First-principles data

With MACE-MPA-0 (machine-learned potential), we obtain for Rb5AgO2Se [P4/mmm] an average volume per atom of 33.2 Å^3/atom.

Calculations on Ta2SnO6 [C2/c] with HSE yield an average volume per atom of 13.0 Å^3/atom. Experiment gives Ta2SnO6 (Cc) a volume of 12.85 Å³/atom (diffraction).